DFT results

Calculations on B3AlP2Sb2 (P3m1) with HISS yield a calculated band gap of 0.89 eV. With rSCAN, we obtain for CdIn2SiN4 (I-42m) (at 10 GPa) a calculated smallest direct gap of 1.512 eV. Calculations on rhombohedral TiZn3Ga3 (R-3m) with PBEsol yield a formation energy of -0.22 eV/atom. Calculations on monoclinic HfTaZrSi6 (P2) with PBEsol yield a bulk modulus of 162 GPa. Calculations on BaMg7O8 (P-6m2) with PBEsol yield a mean electronic relative permittivity of 3.923 and a long-wavelength refractive index (mean over directions) of 1.981. With PBEsol, we obtain for triclinic ordered MgSn0.75Ge0.25P2 (P1) a hole mass (harmonic mean over directions) of 0.342 m_e, a shear modulus (Hill average) of 26.11 GPa, a Young's modulus (Hill average) of 68.64 GPa, a Poisson's ratio (Hill average) of 0.315 and a longitudinal speed of sound in a polycrystal of 5.383 km/s. With PBEsol, we obtain for tetragonal Fe6TlGe (P4/mmm) a formation energy of 0.13 eV/atom. With HISS, we obtain for MgZn2SSe2 (Cmc21) a volume of 22.7 Å³/atom. Calculations on tetragonal TaRhNi2 (P4/mmm) with SCAN (remark: doubtful: it includes the strain energy of another functional's geometry) yield a formation energy of -0.45 eV/atom. With r2SCAN, we obtain for trigonal Mg3CdZn2S6 (P3m1) (remark: without LO-TO splitting) a highest zone-center phonon of 406 cm-1. Calculations on tetragonal HfTaGa (P4/nmm) with SG4 yield a volume of 18.2 Å³/atom. With r2SCAN+D3(BJ)-ATM, we obtain for RbPtO6Cl (P312) (remark: doubtful) a hole mass (harmonic mean over directions) of 6.522 m_e. With PBEsol, we obtain for cubic CaLaCdCu (F-43m) a formation energy of -0.17 eV/atom. Calculations on orthorhombic Nb2Pd3 (Immm) with WC yield a calculated band gap of 0.00 eV. With SCAN, we obtain for NbZrTi2N4 (Pmm2) a density of states within about 0.2 eV of the Fermi level of 0.440 states/eV per atom. Experiment gives MgIn (P4/mmm) a volume of 23.03 Å³/atom (diffraction). Calculations on L10 MgIn with r2SCAN yield a volume of 22.6 Å³/atom. Calculations on rhombohedral AlCoF6 (R-3) with PBEsol yield a lowest optical phonon at the zone centre (negative if imaginary) of 109.6 cm⁻¹. With HSE06, we obtain for MgTlF3 fluoroperovskite a calculated band gap of 5.26 eV. With optB88-vdW, we obtain for tetragonal BaWO4 a volume of 16.8 Å³/atom. Calculations on rhombohedral MgY4Zn2Al (R-3m) with PBEsol yield a resistivity at 300 K of 55.7 μΩ cm. With r2SCAN, we obtain for orthorhombic ordered CsSnCl2.5I0.5 (Amm2) (remark: without LO-TO splitting) a highest zone-center phonon of 258 cm-1. Calculations on cubic LaScAl2 (Fm-3m) with vdW-DF3-opt1 yield a volume of 22.8 Å³/atom. Calculations on trigonal ordered CuAl0.5Ga0.5O2 (P-3m1) ((1,1) superlattice) with r2SCAN yield an electron effective mass of 0.56 m_e. With LC-ωPBE, we obtain for monoclinic Li2CaI4 (C2/m) a volume of 36.4 Å³/atom. With DD-r2SCANH, we obtain for cubic Hf3SnO8 (P-43m) a calculated smallest direct gap of 6.673 eV. Calculations on cubic NiRhAl2 (Fm-3m) with PET-OMat-S (machine-learned potential) yield a bulk modulus of 171 GPa. With HSE06, we obtain for rhombohedral Ga3AlN3P (R3m) (+2% biaxial strain in (0001), no Poisson relaxation) a calculated band gap of 0.97 eV. With PBEsol, we obtain for tetragonal Pb2HfO4 (P4_2/mbc) (remark: without LO-TO splitting) a highest zone-center phonon of 637 cm-1. In the lab, Mg2Si (Fm-3m) shows a formation enthalpy of -67 kJ/mol. With r2SCAN, we obtain for hexagonal Mg2Si (P-62m) a formation energy of -0.11 eV/atom. Calculations on cubic LiYPtPb (F-43m) with MS2 yield a hole mass (harmonic mean over directions) of 0.211 m_e. Calculations on tetragonal LaLuCu2O2Se2 (P4mm) (-2% isotropic strain within the (100) plane) with PBEsol (remark: without LO-TO splitting) yield a highest zone-center phonon of 502 cm-1. Calculations on orthorhombic Zn3Al (Cmmm) with AM05 yield a mean Fermi velocity of 13.88 10⁵ m/s, a shear modulus (Hill average) of 44.31 GPa, a Young's modulus (Hill average) of 117.8 GPa, a Drude plasma energy (mean over directions) of 11.03 eV, a resistivity times mean free path, ρλ (mean over directions) of 6.212 10⁻¹⁶ Ω m² and a transverse speed of sound in a polycrystal of 2.603 km/s.